First-principles data

In3P2As (No. 119), neutral As vacancy defect, 30-atom cell, from the pure elements by PET-OMat-S (machine-learned potential) -> defect formation energy 2.08 eV
Mg3CdO4 (No. 123), F atom occupying an O lattice site (site 2 of 3), under -1% of biaxial strain in the (001) plane, 1 in 16 by SevenNet-l3i5 (machine-learned potential) -> ΔE_sub 0.45 eV
HfWO5 (No. 51), neutral Hf on the W site, 28-atom cell, from the pure elements by PBEsol (remark: doubtful) -> defect formation energy -0.43 eV
RuCo2NiSi8 (No. 123) by revPBE -> DOS within ~0.4 eV of E_F 0.402 states/eV per atom
Li (Im-3m), neutral C interstitial, 54-atom cell by r2SCAN -> DOS within ~0.4 eV of E_F 0.426 states/eV per atom
K2Au3 (Immm) by r2SCAN -> DOS within ~0.2 eV of E_F 0.196 states/eV per atom
rutile TiO2 (P42/mnm), (110) surface, 13.0 Å film by PBEsol -> valence band maximum below the vacuum level 7.41 eV; vs experiment: ionisation energy 8 eV ((110) face)
alpha-cristobalite SiO2 (P41212) by PBEsol -> ΔH_f -2.88 eV per atom; vs experiment: formation enthalpy -909.5 kJ/mol (α-cristobalite, 298 K)
TiPt2S2Se4 (No. 156), As atom occupying a Se lattice site (site 4 of 4), 25% As by LDA (VWN) -> DOS within ~0.4 eV of E_F 0.442 states/eV per atom
HfTi2N2O(110) surface (No. 107), 6.5 Å film by LDA -> vacuum work function 2.69 eV
LuTaO4 (No. 13) by PBE -> ΔH_f -3.29 eV per atom
HfTaNb2N4 (No. 156), neutral Nb vacancy defect (site 2 of 2), 32-atom cell, from the pure elements by MACE-MPA-0 (machine-learned potential) -> defect formation energy 2.04 eV
PdNi (R-3m) by MACE-MPA-0 (machine-learned potential) -> ΔH_f 0.07 eV per atom
RuIr3 (No. 221) by PBE -> DOS within ~0.4 eV of E_F 0.972 states/eV per atom, Young's modulus E in the Hill approximation 568.2 GPa, ħω_p (directional average) 9.756 eV, direction-averaged ρλ 4.008 10⁻¹⁶ Ω m², mixing energy relative to Ir and Ru in the Fm-3m structure -59.84 meV per atom
HfZr2TiO8 (No. 82), neutral Ti vacancy defect, 48-atom cell, from the pure elements by r²SCAN+D3(BJ)-ATM -> defect formation energy 15.82 eV
AlTaO4(001) surface (No. 13), 4.9 Å film by r2SCAN -> valence band maximum below the vacuum level 7.05 eV
SiGe2N4 (No. 11) by SevenNet-0 (machine-learned potential) -> volume 11.9 Å³ per atom
wurtzite GaP(11-20) surface (No. 186), 5.7 Å film by PBEsol -> valence band maximum below the vacuum level 5.69 eV; vs experiment: GaP (F-43m): ionisation energy 6.01 eV
YSn3(111) surface (No. 221), 13.3 Å film by r²SCAN+rVV10 (remark: doubtful: it includes the strain energy of another functional's geometry) -> γ_surf 0.57 J/m2
As2Se3 (C2/m), sheet, 1 layer by PBEsol+D3 -> valence band maximum below the vacuum level 4.99 eV
In2O3 (No. 60) by PBE -> ΔH_f -1.53 eV per atom; vs experiment: In2O3 (C-M2O3 type, Ia-3): formation enthalpy -926 kJ/mol, or -1.92 eV/atom (298 K)
GaS (No. 166), two-dimensional (2D) nanosheet, 3 layers by rev-vdW-DF2 -> valence band maximum below the vacuum level 5.95 eV; vs experiment: GaS (P63/mmc): ionisation energy 6.5 eV (ultraviolet photoemission in ultrahigh vacuum)
KGeI3 (No. 160) by PBEsol -> hole effective mass m_h* harmonically averaged over directions 0.119 m₀, highest Γ-point phonon frequency of the simulation cell 165.2 cm^-1
HfSiC2 (P63mc), Al substituting for Si, under +0.8% of biaxial strain in the (0001) plane (on the ordered crystal's own axes), 1 in 8 by PBEsol -> lattice parameter a 3.369 Å, unit cell dimension c 10.68 Å, average bond length at the dopant site (4 nearest neighbors) 2.065 Å, lattice volume change on a per-atom basis 0.281 %